Simulation summary

Sc6AlN7 [C2/m] | GGA-PBEsol | mean atomic volume 10.8 Å^3/atom
Pb₆S₅Te [P2/m] | LDA | mean atomic volume 25.7 Å^3/atom
W2Co3Pt4 [C2/m] | HSE (remark: doubtful: the cell isn't fully relaxed) | mean atomic volume 14.1 Å^3/atom
Ba2MgMoO6 [Fm-3m] | r²SCANh | mean atomic volume 13.2 Å^3/atom
AuPd₂Hf [P4/mmm] | MACE-MPA-0 (machine-learned potential) | mean atomic volume 17.3 Å^3/atom
TiIrSi [P-62m] | GGA-PBEsol | mean atomic volume 14.3 Å^3/atom
BiInCs₂I₆ [Fm3̄m] | GGA-PBEsol | mean atomic volume 47.4 Å^3/atom
zinc telluride (ZnTe) | GGA-PBEsol | mean atomic volume 27.9 Å^3/atom; vs experiment: volume 28.22 Å³/atom (diffraction)
Zn₄Pt₈SiGe₃ [Cm] | r²SCAN | mean atomic volume 16.6 Å^3/atom
Hg2ZnSTe2 [P3m1] | Stillinger-Weber (force field) | mean atomic volume 28.8 Å^3/atom
lanthanum(III) iodide (LaI₃) [Cmcm] | rVV10 | mean atomic volume 39.5 Å^3/atom
La₂NBi [P4/nmm] | r²SCAN | mean atomic volume 27.9 Å^3/atom
Ga₂GeS [I4̄2d] | mBEEF | mean atomic volume 22.2 Å^3/atom
SnAuScS₄ [Imma] | TPSSh | mean atomic volume 22.1 Å^3/atom
BiBaSbB₂O₇ [R3] | r²SCAN | mean atomic volume 14.2 Å^3/atom
PdTeI₂ [P2₁/m] | r²SCAN+D3(BJ) | mean atomic volume 30.8 Å^3/atom
ZnK₄AsP [R3m] | GGA-PBEsol | mean atomic volume 34.5 Å^3/atom
InGaSe3 [Cc] | PET-OMat-S (machine-learned potential) | mean atomic volume 28.6 Å^3/atom
In₃AlLa₄Se₈ [Cm] | HSE | mean atomic volume 26.1 Å^3/atom
NiFeCaAs₂ [I4̄m2] | PET-OMat-S (machine-learned potential) (remark: not the ground state) | mean atomic volume 16.9 Å^3/atom
Mg₆Y₄SiGe₃ [P1] | r²SCAN | mean atomic volume 22.5 Å^3/atom
AuScBaSe₃ [P2₁/m] | HSE | mean atomic volume 25.8 Å^3/atom
Ni₅Mo [Cmmm] | PET-OMat-S (machine-learned potential) | mean atomic volume 11.5 Å^3/atom
orthorhombic indium(II) sulfide | r²SCAN | mean atomic volume 24.8 Å^3/atom; vs experiment: volume 23.29 Å³/atom (diffraction)
Al₄Si₄TeSe₃ [Pm] | rev-vdW-DF2 | mean atomic volume 24.6 Å^3/atom
NbZrLaN₃ [P2₁/m] | GGA-PBEsol | mean atomic volume 13.1 Å^3/atom
VZr₂Si₂ [P4/mbm] | r²SCAN | mean atomic volume 16.9 Å^3/atom
Au₄BaAs₂ [C2/m] | MACE-MPA-0 (machine-learned potential) | mean atomic volume 25.6 Å^3/atom
Cu₂AgSrSb₂ [P3̄m1] | GGA-PBEsol | mean atomic volume 21.3 Å^3/atom
PdNiPt₄Fe₈ [Amm2] | SevenNet-l3i5 (machine-learned potential) | mean atomic volume 12.1 Å^3/atom
OsFeMn₁₀ [P1] | HSE | mean atomic volume 10.6 Å^3/atom
PtVHf₂ [P4/mmm] | r²SCAN | mean atomic volume 17.6 Å^3/atom